Calculated properties

In2AlP2As [Imm2] by PBE => calculated smallest direct gap 0.853 eV
NaSbTe2 [P3m1], (11-20) surface, 10.4 Å film by r²SCAN (remark: doubtful: the cells may differ in a second way, such as a distortion that only some of them made, so their differences needn't come from the stated change) => calculated smallest direct gap 0.847 eV; vs observed: bulk NaSbTe2 (alloy, Fm-3m): band gap 0.47 eV
W₂Mo₃S₃Se₇ [#8], isolated sheet, 1L by r²SCAN+D3(BJ) => calculated smallest direct gap 1.656 eV
K₂ClBr [#166], (101̄0) slab, 7.6 Å thin film by PBEsol => calculated smallest direct gap 2.706 eV
GeSi₂ [#12], (100) slab, hydrogen-terminated film, 5.8 Å thick by optB88-vdW => calculated smallest direct gap 1.647 eV
MgZnSe2 [R3m], (11-20) surface, 6.2 Å film by PBE => calculated smallest direct gap 2.250 eV
CdCl₂ (cadmium dichloride) [#58], (001) slab, 7.8 Å thin film by LDA => calculated smallest direct gap 2.637 eV; vs observed: bulk CdCl2 (R-3m): band gap 6.4 eV (single crystal, near-normal-incidence reflectance)
HfTiO4 [I-4m2], (100) surface, 9.7 Å film by HSE06 => calculated smallest direct gap 4.139 eV
SnSiO₄ [#113], (100) slab, 6.8 Å thin film by HSE06@PBE => calculated smallest direct gap 3.703 eV
anatase hafnium(IV) oxide, (001) slab, 13.1 Å thin film by HSE06@PBE => calculated smallest direct gap 5.616 eV; vs observed: bulk HfO2 (phase not stated): smallest direct gap 5.9 eV
LuOBiS₂ [#129], isolated sheet, 2 ML by r²SCAN+rVV10 => calculated smallest direct gap 0.750 eV
rock-salt CaSe [Fm-3m], (001) surface, 11.8 Å film by PBEsol => calculated smallest direct gap 2.052 eV; vs observed: bulk CaSe (Fm-3m): smallest direct gap 4.9 eV (at an unstated temperature)
Sn₂CGe [#160], (112̄0) slab, 5.9 Å thin film by LDA => calculated smallest direct gap 0.409 eV
TlAlPAs [#156] by PBE0@PBE => calculated smallest direct gap 1.344 eV
orthorhombic perovskite sodium metaantimonate, (100) slab, 8.2 Å thin film by HSE06@PBE => calculated smallest direct gap 2.594 eV; vs observed: bulk NaSbO3 (ilmenite, R-3): band gap 3.6 eV
RbLi2H3 [P-3m1] by HSE06 => calculated smallest direct gap 3.512 eV